compound	symmetry	system	experimental value	functional	remark	result
NiCu2Al	F-43m	-	-	PBEsol	-	bulk modulus B 169 GPa
V2W	I4/mmm	on the lattice of Ta2W	-	rMS-RPBEl	-	average DOS within approximately ±0.2 eV of the Fermi level 1.540 states/eV per atom; average Fermi velocity 2.984 10⁵ m/s
W3Cu2	I4/mmm	-	-	HSE12s+SOC	-	average DOS within approximately ±0.2 eV of the Fermi level 0.514 states/eV per atom
L12 Pt3Sn	-	-	-	PBEsol	without LO-TO splitting	highest Γ-point phonon frequency 176 cm^-1
Ti4Pt4Sn3Si	P-43m	-	-	LDA	-	volume per atom 18.3 Å³ per atom
Mg3YPd4	P4/mmm	-	-	OFR2	-	theoretical E_g 0.00 eV
Ta3W	Immm	-	-	vdW-DF-C09	-	theoretical E_g 0.00 eV
In2Al4N3As3	P3m1	-	-	MACE-MPA-0 (machine-learned potential)	-	volume per atom 18.2 Å³ per atom
Sc3SiO	Pm-3m	-	-	rMS-RPBEl	-	average DOS within approximately ±0.4 eV of the Fermi level 0.886 states/eV per atom
SrLuAgSe3	C2/m	-	-	r2SCAN	-	density 6.572 g/cm^3; nearest-neighbor distance averaged over all atoms 2.794 Å; lattice parameter a 17.90 Å; lattice parameter b 4.082 Å; c lattice constant 8.624 Å; β (conventional cell) 103.1 degrees
LaCu2Ga3	P6/mmm	+0.8% biaxial strain in the (10-10) plane	-	PET-OMat-S (machine-learned potential)	without LO-TO splitting	highest Γ-point phonon frequency 225 cm^-1
ordered BeCl1.5I0.5	Cm	-	-	HSE06+D3	-	lowest zone-centre optic mode frequency (negative when imaginary) 39.44 cm^-1
LuScGe2O7	C2	-	-	SevenNet-0+D3(BJ) (machine-learned potential)	-	bulk modulus B 133 GPa
ScHf3Zr2	P-62m	-	-	rMS-RPBEl	-	volume per atom 22.8 Å³ per atom
NbWB	Cmcm	-	-	r2SCAN	-	theoretical E_g 0.00 eV
HfNiGe	P63mc	-	-	r2SCAN	doubtful	e-ph resistivity at 300 K (I ∥ ab) 30.61 μΩ cm; ρ_c (phonon-limited, 300 K) 91.25 μΩ cm; e-ph coupling constant 0.175; mean free path of electrons at 300 K 38.76 nm
Ca2InSbO6	C2/m	-	-	r2SCAN+D3(BJ)-ATM	-	harmonic average of the effective mass of holes over crystal directions 1.677 m₀
LaNi2PN	Cmcm	-	-	PBEsol+DMFT	-	max. long-lived d moment (PM state) 0.108 μ_B; instantaneous d-shell moment (maximum over sites) 1.061 μ_B; mass enhancement m*/m 1.373
RbPbSbBr2Cl4	C2	-	-	HSE06	-	ΔH_f -1.23 eV per atom
Ti4IrZn3	P4/mmm	-	-	PET-OMat-S (machine-learned potential)	without LO-TO splitting	highest Γ-point phonon frequency 298 cm^-1
ZrNiGe2	P4/nmm	-	-	r2SCAN	-	average DOS within approximately ±0.2 eV of the Fermi level 0.610 states/eV per atom
Ba2CdH6	Fm-3m	-	-	PBEsol+D3(BJ)	-	elastic stiffness coefficient c44 30.27 GPa; Poisson's ratio from the Hill-averaged bulk and shear moduli 0.224; longitudinal sound velocity v_l (polycrystalline) 3.938 km/s; v_t (polycrystal) 2.347 km/s; Debye temperature derived from elastic moduli 322.4 K
Nb10ReNi	I4/mmm	-	-	MACE-MPA-0 (machine-learned potential)	-	ΔH_f -0.07 eV per atom
ordered HgS0.75Se0.25	R3m	-	-	r2SCAN	without LO-TO splitting	highest Γ-point phonon frequency 275 cm^-1
BaAgGa3	I4mm	biaxial ε_∥ = +0.8%, (001) plane	-	r2SCAN+D3(BJ)	-	volume per atom 22.7 Å³ per atom
HfSeH2	R3m	-	-	PBEsol	-	volume per atom 11.6 Å³ per atom
TiMg	P4/nmm	-	-	HSE06	doubtful	average Fermi velocity 4.517 10⁵ m/s
AlHBr	Immm	-	-	r2SCAN	doubtful: it relaxed to a cell whose proportions differ from the given one's by over 8%	lowest zone-centre optic mode frequency (negative when imaginary) -146.9 cm^-1; mean electronic dielectric constant ε_∞ 4.661; zero-frequency electronic refractive index (directional average) 2.159
KRbLiVTe4	I-4	-	-	PET-MAD-S 1.6+D3(BJ) (machine-learned potential)	doubtful: the cell is unstable against strain in DFT	elastic stiffness coefficient c11 34.15 GPa; elastic stiffness coefficient c12 12.80 GPa; elastic stiffness coefficient c13 9.60 GPa; elastic stiffness coefficient c33 21.60 GPa; elastic stiffness coefficient c44 4.50 GPa
TiNb2Si2	P4/mbm	-	-	r2SCAN	-	average DOS within approximately ±0.2 eV of the Fermi level 0.254 states/eV per atom
CoSn2	Fm-3m	-1% biaxial strain in the (001) plane	unstrained CoSn2 (I4/mcm): volume 18.42 Å³/atom (diffraction)	MACE-MPA-0 (machine-learned potential)	-	volume per atom 19.3 Å³ per atom
Mo3RuCN	C2	-	-	optB88-vdW	-	average DOS within approximately ±0.4 eV of the Fermi level 0.666 states/eV per atom